DFT results

monolithium phosphate (LiH₂PO₄) (Fdd2) was studied in PBEsol, where its theoretical Eg equals 6.0 eV.
Pd₆PbSe₂ (palladium lead selenide) (I4mm) was studied in r²SCAN, where its theoretical Eg equals 0.0 eV.
HAsO2 (Pna21) was studied in HSE06, where its theoretical Eg equals 5.2 eV.
Within HSE06, Ag₄SeS (Amm2) is found to have a theoretical Eg of 1.6 eV.
Experimentally, Sb2O3 (Pccn) has a band gap of 3.32 eV (powder, UV-Vis diffuse reflectance). Within HSE06, β-antimony sesquioxide is found to have a theoretical Eg of 2.9 eV.
Within HSE06+D3, LaMg₂I₇ (lanthanum magnesium iodide) (P2₁/m) is found to have a theoretical Eg of 2.8 eV.
Within r²SCAN, intermetallic YAuSn (P6₃mc) (spin-paired calculation) is found to have a theoretical Eg of 0.0 eV.
NaZrNSe (Pmmn) was studied in HSE06, where its theoretical Eg equals 2.0 eV.
Within DD-r²SCANH with spin-orbit coupling, Cd2SiS4 (I-42m) is found to have a theoretical Eg of 4.0 eV.
In experiments on Bi0.5Na0.5TiO3 (rhombohedral perovskite, R3c), the band gap is 3.3 eV. NaBiTi2O6 (Pc) was studied in HSE06, where its theoretical Eg equals 3.9 eV.
Within HSE06, NaZnScSe₃ (sodium zinc scandium selenide) (Pnma) is found to have a theoretical Eg of 2.5 eV.
RbTaB2O6 (Pmn21) was studied in HSE06, where its theoretical Eg equals 5.2 eV.
scandium orthoaluminate perovskite (Pnma) was studied in GW (G0W0@r²SCAN), where its theoretical Eg equals 7.7 eV.
CaSO₄·2H₂O gypsum was studied in HSE06, where its theoretical Eg equals 7.8 eV.
Within r²SCAN, Y₂SiI (R3̄m) is found to have a theoretical Eg of 0.0 eV.
KAg₃S₂ (potassium silver sulfide) (Fd3̄m) was studied in HSE06, where its theoretical Eg equals 2.3 eV.